Simulation summary

Crystal	Symmetry	Case	Functional	Calculated VBM–CBM gap [eV]	observed
RbKH2I4	I422, no. 97	-1.5% uniaxial strain parallel to [100]	GGA-PBEsol	3.8	-
CH3N3O2Se	P-1	at 4 GPa	PBEsol+D3(BJ)	3.4	-
Ca2Si3O8	C2/m, no. 12	in the unit cell of Ca2Ge3O8	WC	3.7	-
Ni3Al5	C2/m, no. 12	-	optPBE-vdW	0.0	-
plutonium monosulfide	P6_3/mmc, no. 194	starting from the NiAs-type structure	HSEsol	0.0	PuS (Fm-3m): band gap = 0.24 eV
Re2Pt2Se5Te3	P3m1	-	HSE06 hybrid DFT	0.0	-
yttria	Pbca, no. 61	-	HSE06 hybrid DFT	6.1	Y2O3 (Ia-3): optical gap = 5.61 eV (polycrystal, Tauc analysis of the UV absorption edge)
B2 VRu	Pm-3m	-1.2% uniaxial strain along [111]	AM05	0.0	unstrained VRu (CsCl type, Pm-3m): band gap = 0 eV (a metal, no gap)
MoWC2	P-6m2	on the lattice of NbMoC2	HSE06 hybrid DFT	0.0	unstrained MoWC2 (hexagonal, P-6m2): band gap = 0 eV (a metal, no gap)
SnGeSi8	Imm2	-	revTPSS	0.2	-
MgLaCo2Sb2	P-3m1	-	PBEsol+DMFT	0.0	-
Ti2V2CN3	Cmmm	-	DFT-LDA	0.0	-
NaGaCl3Br	Cm, no. 8	44% unlike-species pairs, Cm ordering	DD-RSH-CAM	7.3	-
Rh2Pt3	R-3m	-	SCAN	0.0	-
RbKCu2C4	P-4m2	at 2 GPa	GGA-PBEsol	1.3	-
BeHg2SeTe2	Imm2, no. 44	-	revPBE0	1.5	-
KAcCl4	Imma, no. 74	-	HSE06 hybrid DFT	6.0	-
BaAg2ZnSn	Imm2, no. 44	-	HISS	0.0	-
PbSnTe2	P21/m	-	M06-HF	5.0	-
Pd4Ge	P-1	-	GGA-PBEsol	0.0	-
C14H16N2O6	P-1, no. 2	under an applied pressure of 8 GPa	DD-r2SCANH	2.8	-
C30H18	C2/c, no. 15	under an applied pressure of 6 GPa	HSE06+D3	1.4	-
SrPbSn2O6	P4_2/mcm, no. 132	-	GW (G0W0@HSE06)	3.9	-
C22H14N2	P2_1/c, no. 14	under an applied pressure of 4.5 GPa	HSE06+D3(BJ)	2.6	-
BaCa2Sn4	Immm	-	GGA-PBEsol	0.0	-
WAs	Pnma, no. 62	in the unit cell of WP	mBEEF	0.0	-
Zr3S4Te2	C2/m, no. 12	-	optB86b-vdW	0.0	-
ZrIrCo4	F-43m	+0.5% uniaxial strain along [001]	HISS	0.0	-
USn	I4_1/amd, no. 141	-	DFT-LDA	0.0	-
LiMnSbO	Pmma, no. 51	-	HSE06 hybrid DFT	0.0	-
Hf5C4O	R-3m, no. 166	-3% uniaxial strain parallel to [11-20]	HSE12	0.0	-
MgPt2Ni	P4/mmm, no. 123	spins antiparallel between neighbouring (100) planes	GGA-PBEsol	0.0	-